DFT results

Sr2PtZnN (P4/mmm) | HSE | volume: 22.7 Å³/atom
magnesium orthogermanate (Imma) | r²SCAN (remark: without LO-TO splitting) | highest zone-center phonon: 713 cm-1 [experiment: Mg2GeO4 (Fd-3m): highest zone-centre phonon 777 cm⁻¹ (powder, Raman)]
orthorhombic SrCuO2, P = 7.5 GPa | HSE | volume: 13.3 Å³/atom
Sr4BiTe2Br (I4/mmm) | HSE | calculated smallest direct gap: 1.666 eV
α-silicon nitride (P31c) | GGA-PBEsol | formation energy: -1.22 eV/atom [experiment: formation enthalpy -850.9 kJ/mol (α)]
WNbS3Te (P3m1) | DFT-LDA | density of states within about 0.2 eV of the Fermi level: 0.498 states/eV per atom
ditungsten boride (I4/mcm) | GGA-PBEsol | volume: 12.1 Å³/atom [experiment: volume 12.26 Å³/atom (diffraction)]
CaAg4P2 (Cmmm), -1.6% biaxial strain in the (001) plane | GGA-PBEsol (remark: without LO-TO splitting) | highest zone-center phonon: 416 cm-1
TaMoAsP (Imm2) | GGA-PBEsol | volume: 15.6 Å³/atom
InSbTe3 (R3m) | optB88-vdW | lowest optical phonon at the zone centre (negative if imaginary): 45.08 cm⁻¹
Mn4HgSeTe4 (I-4), using the Cd4HgSeTe4 cell parameters | r²SCAN | magnetic moment: 2.00 μB/atom
BaH2CdO2Cl2 (P3m1) | TPSS | formation energy: -1.53 eV/atom
V10CuAg (C2/m) | r²SCAN | density of states within about 0.4 eV of the Fermi level: 1.038 states/eV per atom | highest zone-centre vibration of the computed cell: 302.4 cm⁻¹
Mg3Zn2O5 (C2/m) | HSE | shortest distance from Mg to its first shell of neighbours: 2.095 Å | longest distance from Mg to its first shell of neighbours: 2.114 Å
Al3SbS4Se2 (Cm) | RS-DDH | calculated smallest direct gap: 3.496 eV
InGa5PSb5 (Pmm2) | PET-OMat-S (machine-learned potential) | formation energy: -0.14 eV/atom
Ca3BeN2O (P4/mmm) | BLYP | hole mass (harmonic mean over directions): 0.774 m_e
Zn5S4Te (I-4) | PET-OMat-S+D3(BJ) (machine-learned potential) | formation energy: -0.75 eV/atom
Co2PtNi2 (C2/m) | EAM (force field) | volume: 11.5 Å³/atom
TiTaCo2Si2 (Amm2), -2.4% equibiaxial strain in (010) | GGA-PBEsol | volume: 12.7 Å³/atom
InCu3O2 (R-3m) | r²SCAN | formation energy: -0.51 eV/atom
Sc2PSb (P4/mmm) | MACE-MPA-0 (machine-learned potential) | elastic constant C44: 36.46 GPa | Poisson's ratio (Hill average): 0.235 | longitudinal speed of sound in a polycrystal: 5.566 km/s | transverse speed of sound in a polycrystal: 3.276 km/s | elastic Debye temperature: 384.0 K
Rb2Ag2SeTe (P-6m2) | N12 | shear modulus (Hill average): 14.23 GPa | Young's modulus (Hill average): 35.92 GPa | elastic constant C11: 65.28 GPa | elastic constant C12: 30.78 GPa | elastic constant C13: 9.21 GPa | elastic constant C33: 27.68 GPa
alpha′-gallium(III) sulfide (Cc), P = 2 GPa | HSE | calculated band gap: 3.05 eV [experiment: Ga2S3 (Cc) at ambient pressure: band gap 3.2 eV]
CuAuAl2S4 (I-4) | PET-MAD-S 1.6 (machine-learned potential) | formation energy: -0.85 eV/atom
In2Al2AsSb3 (Pmm2) | evGW0@r²SCAN | calculated band gap: 1.11 eV
B2NP (R3m), +1.5% equibiaxial strain in (0001) | GFN1-xTB (tight binding) | energy relative to the unstrained cell: 5.850 meV/atom | mean in-plane stress, positive in tension: 6.856 GPa
Ta4NbW (C2/m), -0.8% equibiaxial strain in (010) | GGA-PBEsol | volume: 17.1 Å³/atom
MgAg2Al2 (C2/m), +3.6% equibiaxial strain in (001) | r²SCAN+SOC | density of states within about 0.2 eV of the Fermi level: 0.225 states/eV per atom | mean in-plane stress, positive in tension: 3.982 GPa
CaAsH (P21/m), on the lattice of SrAsH | GW (G0W0 from r²SCAN) | calculated smallest direct gap: 2.301 eV
BeZnTe2 (Pmc21) | GGA-PBEsol | transverse speed of sound in a polycrystal: 2.360 km/s | elastic Debye temperature: 267.8 K
Ba2Zn2AsSbF2 (P4mm), -1.5% uniaxial strain along [100] | r²SCAN | energy relative to the unstrained cell: 1.434 meV/atom | uniaxial stress, positive in tension: -1.359 GPa